Relaxed structures from a DFT study of interstitial Mn in AlSb (F-43m)

They can include metastable forms and reference structures, such as a clean host or a free molecule. Learned potentials proposed many of the starting structures, and made any amorphous part.

A periodic cell (Al27MnSb27, charge +2, net moment 5 μB), relaxed in DD-RSH-CAM:
55
Lattice="9.2372 0 -9.2372 0 9.2372 -9.2372 9.2372 9.2372 0" pbc="T T T"
Sb 13.771 13.789 -16.991
Sb 16.968 16.995 -16.975
Sb 10.759 10.771 -16.877
Mn 15.367 15.397 -15.377
Sb 10.768 7.719 -13.823
Sb 7.7 10.793 -13.823
Sb 13.829 10.774 -13.83
Sb 10.76 13.849 -13.83
Sb 16.983 13.797 -13.777
Sb 13.783 17.003 -13.784
Al 9.231 9.251 -12.292
Al 12.3 12.315 -12.299
Al 6.148 6.167 -12.23
Sb 10.758 4.664 -10.763
Sb 7.701 7.722 -10.751
Sb 13.821 7.715 -10.773
Sb 4.644 10.773 -10.761
Sb 10.762 10.793 -10.762
Sb 16.874 10.771 -10.765
Sb 7.692 13.847 -10.768
Sb 13.828 13.851 -10.759
Sb 10.756 16.899 -10.762
Al 6.14 3.096 -9.213
Al 3.075 6.157 -9.209
Al 9.204 6.159 -9.203
Al 6.142 9.219 -9.2
Al 12.292 9.248 -9.234
Al 9.223 12.315 -9.226
Sb 7.677 4.621 -7.68
Sb 4.607 7.687 -7.678
Sb 10.754 7.717 -7.701
Sb 7.694 10.774 -7.694
Sb 13.82 10.793 -7.702
Sb 10.761 13.85 -7.696
Al 6.141 0.086 -6.144
Al 3.07 3.096 -6.147
Al 9.21 3.097 -6.142
Al 6.141 6.15 -6.146
Al 0.051 6.164 -6.14
Al 12.235 6.163 -6.148
Al 3.084 9.217 -6.142
Al 9.2 9.215 -6.146
Al 6.143 12.253 -6.144
Sb 4.605 4.621 -4.612
Sb 7.675 7.685 -4.612
Sb 10.755 10.774 -4.648
Al 6.141 3.097 -3.078
Al 3.079 6.156 -3.085
Al 9.207 6.153 -3.08
Al 6.141 9.214 -3.087
Al 2.978 0.081 -2.983
Al 0.067 2.99 -2.978
Al 0.059 0.077 -0.063
Al 2.97 2.986 -0.075
Al 6.136 6.159 -0.056

A periodic cell (Al27MnSb27, net moment 3 μB), relaxed in DD-RSH-CAM:
55
Lattice="9.2372 0 -9.2372 0 9.2372 -9.2372 9.2372 9.2372 0" pbc="T T T"
Al 12.315 12.327 -18.46
Sb 10.764 10.807 -16.924
Sb 13.884 13.875 -16.95
Sb 16.933 16.954 -16.931
Al 12.302 9.271 -15.389
Sb 10.774 7.712 -13.857
Sb 7.689 10.791 -13.851
Sb 16.958 13.861 -13.875
Sb 13.844 10.852 -13.847
Sb 10.733 13.873 -13.811
Mn 13.845 13.909 -13.848
Sb 13.849 17.051 -13.84
Al 9.232 3.085 -12.314
Al 6.145 6.203 -12.314
Al 12.311 6.175 -12.309
Al 9.202 9.215 -12.333
Al 15.389 9.272 -12.304
Al 9.214 15.405 -12.281
Al 12.193 12.249 -12.203
Sb 10.777 4.626 -10.774
Sb 7.687 7.686 -10.765
Sb 13.859 7.714 -10.773
Sb 4.599 10.792 -10.765
Sb 16.927 10.805 -10.764
Sb 7.689 13.861 -10.764
Sb 10.756 16.954 -10.758
Sb 10.709 10.703 -10.71
Sb 13.812 13.867 -10.739
Al 6.117 9.216 -9.253
Al 9.228 0.02 -9.225
Al 6.14 3.09 -9.226
Al 9.227 6.137 -9.229
Al 12.334 9.217 -9.202
Al 9.229 12.328 -9.226
Al 6.173 15.407 -9.238
Al 12.283 15.406 -9.217
Sb 7.68 4.629 -7.679
Sb 4.597 7.711 -7.68
Sb 10.761 7.69 -7.691
Sb 7.743 10.702 -7.747
Sb 13.851 10.794 -7.691
Sb 10.766 13.862 -7.686
Al 6.257 12.246 -6.256
Al 6.161 0.024 -6.166
Al 9.236 15.405 -6.169
Al 3.07 3.087 -6.147
Al 9.224 3.088 -6.139
Al 6.143 6.173 -6.141
Al 12.304 6.212 -6.143
Al 9.251 9.218 -6.12
Sb 4.608 4.63 -4.606
Sb 7.681 7.711 -4.596
Sb 10.765 10.794 -4.605
Al 3.047 0.023 -3.056
Al 6.148 3.085 -3.067

A periodic cell (Al27MnSb27, charge -1, net moment 4 μB), relaxed in DD-RSH-CAM with forces of up to 0.14 eV/Å left:
55
Lattice="9.2372 0 -9.2372 0 9.2372 -9.2372 9.2372 9.2372 0" pbc="T T T"
Al 15.429 15.44 -18.424
Mn 12.559 12.381 -18.253
Sb 10.732 10.779 -16.863
Sb 16.944 16.949 -16.871
Sb 14.023 14.002 -16.754
Al 12.301 9.247 -15.373
Al 6.172 9.256 -15.363
Al 9.224 12.33 -15.362
Al 9.245 6.166 -15.337
Al 15.466 12.363 -15.306
Al 12.348 15.434 -15.348
Sb 13.856 10.807 -13.852
Sb 10.809 7.7 -13.812
Sb 7.723 10.796 -13.823
Sb 17.021 13.845 -13.751
Sb 10.781 13.887 -13.848
Sb 13.905 16.939 -13.834
Al 12.346 18.467 -12.352
Al 6.197 6.163 -12.289
Al 9.254 9.239 -12.288
Al 15.357 9.248 -12.289
Al 6.181 12.326 -12.323
Al 12.313 12.336 -12.305
Sb 13.857 7.686 -10.755
Sb 4.687 10.76 -10.826
Sb 10.784 10.796 -10.751
Sb 7.685 13.883 -10.754
Sb 13.844 13.893 -10.768
Sb 10.766 16.965 -10.77
Sb 10.839 4.646 -10.702
Sb 7.731 7.696 -10.732
Sb 16.865 10.794 -10.729
Al 9.194 0.004 -9.19
Al 9.246 6.13 -9.212
Al 3.065 6.184 -9.23
Al 6.17 9.24 -9.24
Al 12.312 9.227 -9.219
Al 9.229 12.335 -9.221
Al 15.338 12.327 -9.214
Sb 7.674 4.62 -7.679
Sb 4.61 7.725 -7.69
Sb 10.779 7.683 -7.676
Sb 7.681 10.804 -7.68
Sb 13.848 10.773 -7.683
Sb 10.764 13.892 -7.688
Al 9.24 9.244 -6.175
Al 12.317 12.327 -6.192
Al 6.152 6.181 -6.146
Sb 10.802 10.791 -4.668
Sb 4.621 4.62 -4.625
Sb 7.692 7.731 -4.601
Al 3.09 6.134 -3.056
Al 9.227 6.167 -3.067
Al 0.063 3.027 -2.997
Al 1.742 1.754 -1.321

A periodic cell (Al27MnSb27, charge -2, net moment 3 μB), relaxed in DD-RSH-CAM:
55
Lattice="9.2372 0 -9.2372 0 9.2372 -9.2372 9.2372 9.2372 0" pbc="T T T"
Sb 10.842 10.737 -16.975
Sb 13.986 13.78 -17.034
Sb 17.008 16.884 -17.008
Al 9.237 12.232 -15.468
Al 12.442 15.284 -15.482
Al 14.416 13.231 -14.434
Sb 17.035 13.728 -14.026
Sb 10.8 7.659 -13.894
Sb 7.736 10.733 -13.877
Sb 13.874 10.667 -13.85
Sb 10.575 13.849 -13.886
Sb 13.933 17.109 -13.928
Mn 12.937 14.763 -12.944
Al 15.487 15.249 -12.474
Al 12.365 12.247 -12.366
Al 9.266 9.174 -12.316
Al 6.191 12.285 -12.331
Sb 10.855 16.88 -10.85
Sb 10.801 4.575 -10.807
Sb 7.67 7.626 -10.849
Sb 13.887 7.66 -10.799
Sb 4.683 10.732 -10.768
Sb 16.986 10.726 -10.841
Sb 10.787 10.753 -10.791
Sb 7.749 13.802 -10.782
Sb 13.904 13.833 -10.587
Al 9.277 6.163 -9.287
Al 12.316 9.18 -9.27
Al 3.144 12.299 -9.271
Al 6.201 15.341 -9.302
Al 9.314 18.429 -9.304
Al 3.112 6.142 -9.177
Al 6.33 9.265 -9.208
Al 9.204 12.174 -9.198
Al 15.473 12.22 -9.238
Sb 7.741 4.59 -7.745
Sb 10.827 7.643 -7.686
Sb 4.686 7.719 -7.736
Sb 13.875 10.734 -7.736
Sb 10.794 13.801 -7.748
Sb 7.566 10.928 -7.556
Al 6.259 0.003 -6.262
Al 9.211 9.269 -6.317
Al 6.194 6.141 -6.191
Al 3.127 9.189 -6.171
Al 12.34 12.285 -6.186
Al 9.298 15.334 -6.205
Sb 4.659 4.586 -4.653
Sb 7.739 7.716 -4.682
Sb 10.783 10.73 -4.677
Al 3.132 0.047 -3.124
Al 3.107 6.118 -3.109
Al 9.17 6.152 -3.098
Al 6.178 9.174 -3.12
Al 9.274 12.29 -3.149

A periodic cell (Al27MnSb27, charge -3, net moment 2 μB), relaxed in DD-RSH-CAM:
55
Lattice="9.2372 0 -9.2372 0 9.2372 -9.2372 9.2372 9.2372 0" pbc="T T T"
Sb 10.838 10.745 -16.99
Sb 13.99 13.773 -17.031
Sb 17 16.894 -17.002
Al 12.435 15.277 -15.485
Al 14.398 13.242 -14.416
Sb 17.03 13.722 -14.03
Sb 13.95 17.107 -13.953
Sb 10.798 7.662 -13.9
Sb 7.728 10.74 -13.875
Sb 10.573 13.845 -13.902
Sb 13.866 10.669 -13.843
Mn 12.924 14.798 -12.925
Al 15.491 15.244 -12.468
Al 12.362 12.262 -12.361
Al 12.374 18.459 -12.369
Al 9.263 9.182 -12.322
Al 6.186 12.272 -12.324
Sb 7.669 7.637 -10.854
Sb 10.866 16.866 -10.857
Sb 10.803 4.579 -10.809
Sb 13.893 7.664 -10.795
Sb 4.668 10.716 -10.783
Sb 16.993 10.738 -10.835
Sb 10.79 10.753 -10.792
Sb 7.746 13.803 -10.785
Sb 13.915 13.827 -10.582
Al 9.275 6.171 -9.288
Al 12.322 9.188 -9.264
Al 3.147 12.294 -9.277
Al 6.206 15.34 -9.294
Al 9.304 18.411 -9.304
Al 6.254 2.972 -9.222
Al 3.114 6.135 -9.185
Al 6.325 9.269 -9.213
Al 9.205 12.178 -9.199
Sb 7.737 4.616 -7.74
Sb 4.679 7.72 -7.737
Sb 10.831 7.652 -7.685
Sb 13.877 10.739 -7.725
Sb 10.796 13.802 -7.743
Sb 7.569 10.927 -7.56
Al 6.28 0.005 -6.278
Al 9.216 9.273 -6.311
Al 9.222 2.983 -6.25
Al 6.19 6.15 -6.185
Al 3.12 9.198 -6.181
Al 12.333 12.272 -6.18
Al 9.288 15.334 -6.211
Sb 7.741 7.719 -4.674
Sb 10.796 10.717 -4.662
Sb 4.655 4.583 -4.648
Al 9.275 12.286 -3.151
Al 3.107 6.123 -3.108
Al 9.178 6.146 -3.101
Al 6.186 9.183 -3.112

A periodic cell (Al27MnSb27, net moment 5 μB), relaxed in DD-RSH-CAM:
55
Lattice="9.2372 0 -9.2372 0 9.2372 -9.2372 9.2372 9.2372 0" pbc="T T T"
Al 12.307 12.323 -18.456
Sb 10.766 10.791 -16.922
Sb 13.857 13.869 -16.913
Sb 16.937 16.953 -16.923
Al 12.309 9.258 -15.383
Sb 16.987 13.87 -13.88
Sb 13.828 16.994 -13.858
Sb 10.773 7.72 -13.848
Sb 7.69 10.795 -13.846
Sb 13.85 10.815 -13.84
Mn 13.859 13.84 -13.834
Sb 10.78 13.866 -13.832
Al 9.24 3.087 -12.311
Al 6.15 6.149 -12.3
Al 12.308 6.175 -12.308
Al 9.202 9.221 -12.326
Al 15.391 9.25 -12.299
Al 12.225 12.232 -12.193
Sb 10.775 4.633 -10.764
Sb 7.668 7.691 -10.787
Sb 13.847 7.714 -10.763
Sb 4.61 10.797 -10.763
Sb 16.922 10.807 -10.769
Sb 7.686 13.878 -10.769
Sb 10.765 16.953 -10.754
Sb 10.684 10.721 -10.703
Sb 13.807 13.875 -10.702
Al 6.129 9.223 -9.251
Al 9.22 0.018 -9.232
Al 6.142 3.089 -9.216
Al 3.048 6.172 -9.195
Al 9.208 6.151 -9.248
Al 15.399 6.176 -9.226
Al 12.322 9.249 -9.22
Al 9.229 12.345 -9.224
Sb 7.754 10.72 -7.766
Sb 7.689 4.634 -7.681
Sb 4.609 7.721 -7.679
Sb 10.718 7.749 -7.734
Sb 13.852 10.785 -7.685
Sb 10.771 13.868 -7.681
Al 6.155 0.017 -6.153
Al 0.018 6.168 -6.166
Al 12.236 6.237 -6.219
Al 6.259 12.232 -6.233
Al 3.071 3.085 -6.147
Al 9.232 3.089 -6.146
Al 6.147 6.174 -6.144
Al 9.236 9.249 -6.129
Sb 4.607 4.635 -4.609
Sb 7.691 7.714 -4.605
Sb 10.772 10.787 -4.601
Al 3.062 0.019 -3.058
Al 6.148 3.094 -3.07
Al 9.227 6.175 -3.056

A periodic cell (Al27MnSb27, charge +1, net moment 6 μB), relaxed in HSE06:
55
Lattice="9.2372 0 -9.2372 0 9.2372 -9.2372 9.2372 9.2372 0" pbc="T T T"
Sb 10.763 10.781 -16.929
Sb 13.851 13.865 -16.932
Sb 16.928 16.943 -16.923
Al 9.237 6.175 -15.394
Al 12.295 9.24 -15.395
Mn 13.84 13.859 -13.851
Sb 16.927 13.858 -13.854
Sb 13.841 16.95 -13.851
Sb 10.769 7.708 -13.842
Sb 7.682 10.794 -13.846
Sb 13.847 10.784 -13.843
Sb 10.761 13.864 -13.839
Al 9.232 3.076 -12.295
Al 12.309 6.168 -12.307
Al 15.399 9.238 -12.291
Al 9.225 9.25 -12.332
Al 6.216 6.227 -12.235
Al 12.233 12.24 -12.236
Sb 10.768 4.633 -10.768
Sb 13.841 7.71 -10.767
Sb 4.607 10.793 -10.77
Sb 16.929 10.786 -10.762
Sb 7.683 13.867 -10.772
Sb 13.837 13.858 -10.761
Sb 10.767 16.945 -10.761
Sb 7.723 7.751 -10.732
Sb 10.71 10.745 -10.712
Al 9.225 0.003 -9.226
Al 6.159 3.075 -9.22
Al 12.293 3.076 -9.23
Al 9.225 6.142 -9.228
Al 3.059 6.176 -9.215
Al 15.399 6.18 -9.237
Al 6.123 9.251 -9.228
Al 12.329 9.254 -9.225
Al 9.229 12.353 -9.225
Sb 7.686 4.633 -7.684
Sb 4.612 7.71 -7.684
Sb 10.722 7.759 -7.73
Sb 7.744 10.745 -7.742
Sb 13.845 10.792 -7.68
Sb 10.775 13.867 -7.678
Al 6.16 0.013 -6.159
Al 9.224 3.075 -6.16
Al 12.226 6.231 -6.229
Al 6.215 12.239 -6.223
Al 3.076 3.093 -6.14
Al 6.147 6.169 -6.144
Al 9.229 9.253 -6.123
Sb 4.61 4.636 -4.606
Sb 7.688 7.709 -4.61
Sb 10.773 10.792 -4.607
Al 3.057 0.012 -3.056
Al 6.144 3.093 -3.071
Al 9.219 6.18 -3.054

A periodic cell (Al27MnSb27, charge +1, net moment 4 μB), relaxed in HSE06 with forces of up to 0.17 eV/Å left:
55
Lattice="9.2372 0 -9.2372 0 9.2372 -9.2372 9.2372 9.2372 0" pbc="T T T"
Al 12.295 12.314 -18.453
Sb 10.755 10.774 -16.936
Sb 13.844 13.865 -16.892
Sb 16.923 16.944 -16.922
Al 9.24 6.18 -15.404
Al 12.296 9.256 -15.394
Al 9.237 12.313 -15.395
Sb 16.974 13.861 -13.851
Sb 13.829 16.988 -13.86
Sb 10.776 7.708 -13.849
Sb 7.689 10.8 -13.844
Sb 13.846 10.819 -13.842
Sb 10.798 13.864 -13.846
Mn 13.875 13.9 -13.82
Al 9.242 3.065 -12.288
Al 12.309 6.166 -12.308
Al 9.21 9.227 -12.332
Al 15.395 9.248 -12.297
Al 15.381 15.404 -12.319
Al 12.254 12.274 -12.219
Sb 10.778 4.628 -10.766
Sb 7.674 7.696 -10.776
Sb 13.846 7.703 -10.768
Sb 4.607 10.8 -10.765
Sb 16.928 10.783 -10.763
Sb 7.684 13.865 -10.77
Sb 10.767 16.945 -10.766
Sb 10.725 10.742 -10.741
Sb 13.836 13.858 -10.728
Al 6.165 3.068 -9.214
Al 9.208 6.139 -9.246
Al 3.051 6.178 -9.216
Al 15.394 6.172 -9.222
Al 6.119 9.228 -9.242
Al 12.334 9.248 -9.227
Al 18.456 9.232 -9.232
Al 9.225 12.348 -9.226
Sb 7.688 4.628 -7.676
Sb 4.604 7.707 -7.677
Sb 10.717 7.739 -7.738
Sb 7.706 10.745 -7.726
Sb 13.844 10.794 -7.68
Sb 10.771 13.861 -7.684
Al 6.165 0.021 -6.164
Al 12.252 6.258 -6.197
Al 6.239 12.281 -6.189
Al 3.075 3.095 -6.141
Al 6.146 6.167 -6.144
Al 9.225 9.248 -6.122
Sb 4.61 4.635 -4.607
Sb 7.686 7.703 -4.606
Sb 10.773 10.791 -4.611
Al 3.05 0.021 -3.052
Al 6.144 3.094 -3.072
Al 9.233 6.172 -3.06

A periodic cell (Al27MnSb27, charge +1, net moment 4 μB), relaxed in DD-RSH-CAM with forces of up to 0.13 eV/Å left:
55
Lattice="9.2372 0 -9.2372 0 9.2372 -9.2372 9.2372 9.2372 0" pbc="T T T"
Al 15.404 15.415 -18.458
Sb 10.761 10.779 -16.93
Sb 13.844 13.87 -16.904
Sb 16.935 16.95 -16.923
Al 12.298 9.254 -15.393
Sb 16.979 13.872 -13.865
Sb 13.83 16.985 -13.858
Sb 10.779 7.707 -13.849
Sb 7.686 10.801 -13.843
Sb 13.85 10.815 -13.839
Sb 10.787 13.868 -13.846
Mn 13.863 13.893 -13.831
Al 9.24 3.073 -12.298
Al 6.176 6.178 -12.276
Al 12.312 6.165 -12.31
Al 9.212 9.226 -12.343
Al 15.399 9.244 -12.292
Al 9.234 15.415 -12.286
Al 12.226 12.24 -12.194
Sb 10.778 4.628 -10.769
Sb 7.691 7.715 -10.762
Sb 13.85 7.701 -10.768
Sb 4.609 10.8 -10.766
Sb 16.926 10.794 -10.766
Sb 7.687 13.875 -10.768
Sb 10.765 16.953 -10.754
Sb 10.702 10.724 -10.718
Sb 13.823 13.873 -10.713
Al 6.157 3.074 -9.215
Al 12.293 3.074 -9.219
Al 9.207 6.13 -9.247
Al 3.043 6.173 -9.204
Al 6.109 9.225 -9.242
Al 12.341 9.248 -9.228
Al 18.456 9.245 -9.232
Al 9.228 12.351 -9.225
Sb 10.698 7.763 -7.756
Sb 7.736 10.724 -7.752
Sb 7.685 4.629 -7.675
Sb 4.603 7.707 -7.674
Sb 13.849 10.789 -7.68
Sb 10.77 13.866 -7.683
Al 6.166 0.019 -6.162
Al 9.234 3.074 -6.16
Al 0.012 6.172 -6.172
Al 12.214 6.268 -6.24
Al 6.26 12.241 -6.228
Al 3.07 3.09 -6.147
Al 6.144 6.166 -6.141
Al 9.226 9.248 -6.113
Sb 4.607 4.629 -4.609
Sb 7.686 7.701 -4.603
Sb 10.774 10.789 -4.605
Al 6.147 3.099 -3.068
Al 3.053 0.019 -3.05

A periodic cell (Al27MnSb27, charge +1, net moment 6 μB), relaxed in DD-RSH-CAM:
55
Lattice="9.2372 0 -9.2372 0 9.2372 -9.2372 9.2372 9.2372 0" pbc="T T T"
Al 9.233 9.246 -18.457
Sb 10.769 10.789 -16.922
Sb 13.847 13.86 -16.935
Sb 16.932 16.946 -16.926
Al 9.239 6.178 -15.396
Al 12.296 9.235 -15.395
Sb 16.931 13.857 -13.854
Sb 10.769 7.705 -13.84
Sb 7.678 10.793 -13.847
Sb 13.843 10.78 -13.848
Sb 10.757 13.86 -13.843
Mn 13.843 13.864 -13.849
Sb 13.841 16.957 -13.85
Al 9.231 3.074 -12.293
Al 12.313 6.168 -12.307
Al 9.222 9.249 -12.335
Al 15.398 9.242 -12.293
Al 6.223 6.235 -12.228
Al 12.226 12.231 -12.229
Sb 10.769 4.634 -10.773
Sb 13.847 7.71 -10.767
Sb 4.607 10.791 -10.775
Sb 16.933 10.781 -10.758
Sb 7.684 13.873 -10.77
Sb 13.836 13.858 -10.757
Sb 10.764 16.946 -10.758
Sb 7.727 7.757 -10.727
Sb 10.701 10.737 -10.705
Al 6.161 3.074 -9.221
Al 12.294 3.076 -9.235
Al 9.222 6.137 -9.231
Al 3.057 6.178 -9.213
Al 15.398 6.179 -9.232
Al 6.12 9.249 -9.23
Al 12.332 9.254 -9.226
Al 9.229 12.355 -9.225
Sb 7.751 10.737 -7.751
Sb 7.681 4.634 -7.684
Sb 4.614 7.706 -7.684
Sb 10.713 7.765 -7.739
Sb 13.847 10.793 -7.681
Sb 10.775 13.867 -7.677
Al 6.162 0.012 -6.163
Al 9.219 3.076 -6.159
Al 12.218 6.241 -6.237
Al 6.223 12.23 -6.231
Al 3.074 3.091 -6.142
Al 6.147 6.169 -6.139
Al 9.228 9.253 -6.12
Sb 4.61 4.632 -4.607
Sb 7.688 7.709 -4.605
Sb 10.773 10.794 -4.605
Al 3.053 0.012 -3.054
Al 6.147 3.095 -3.069
Al 9.223 6.179 -3.055

A periodic cell (Al27MnSb27, charge +2, net moment 5 μB), relaxed in DD-RSH-CAM:
55
Lattice="9.2372 0 -9.2372 0 9.2372 -9.2372 9.2372 9.2372 0" pbc="T T T"
Sb 10.729 10.737 -17.002
Sb 13.915 13.923 -16.986
Sb 16.951 16.95 -16.897
Mn 12.332 12.335 -15.397
Sb 10.781 7.713 -13.849
Sb 13.931 10.738 -13.8
Sb 7.707 10.785 -13.846
Sb 10.747 13.923 -13.811
Sb 16.958 13.889 -13.844
Sb 13.887 16.963 -13.841
Al 6.178 6.178 -12.312
Al 9.249 9.251 -12.315
Al 12.335 12.333 -12.243
Sb 10.773 4.654 -10.79
Sb 7.712 7.72 -10.784
Sb 13.835 7.711 -10.78
Sb 4.646 10.782 -10.787
Sb 10.779 10.783 -10.771
Sb 16.95 10.84 -10.777
Sb 7.71 13.847 -10.777
Sb 13.886 13.89 -10.765
Sb 10.828 16.95 -10.774
Al 6.152 3.094 -9.216
Al 3.094 6.155 -9.218
Al 9.242 6.182 -9.248
Al 6.178 9.247 -9.248
Al 12.332 9.268 -9.225
Al 9.265 12.333 -9.226
Sb 7.7 4.655 -7.715
Sb 4.646 7.711 -7.713
Sb 10.771 7.728 -7.719
Sb 7.719 10.78 -7.715
Sb 13.861 10.799 -7.689
Sb 10.797 13.864 -7.692
Al 6.159 0.032 -6.158
Al 3.092 3.093 -6.152
Al 9.18 3.099 -6.164
Al 0.034 6.156 -6.159
Al 6.154 6.159 -6.158
Al 12.329 6.257 -6.162
Al 3.095 9.189 -6.163
Al 9.262 9.265 -6.158
Al 6.247 12.331 -6.161
Sb 4.63 4.632 -4.622
Sb 7.708 7.712 -4.649
Sb 10.793 10.794 -4.623
Al 3.093 0.029 -3.094
Al 0.031 3.095 -3.1
Al 6.161 3.095 -3.094
Al 3.091 6.16 -3.1
Al 9.184 6.245 -3.008
Al 6.253 9.178 -2.996
Al 3.089 3.096 -0.08
Al 6.242 6.247 -0.068
Al 9.169 9.173 -0.082
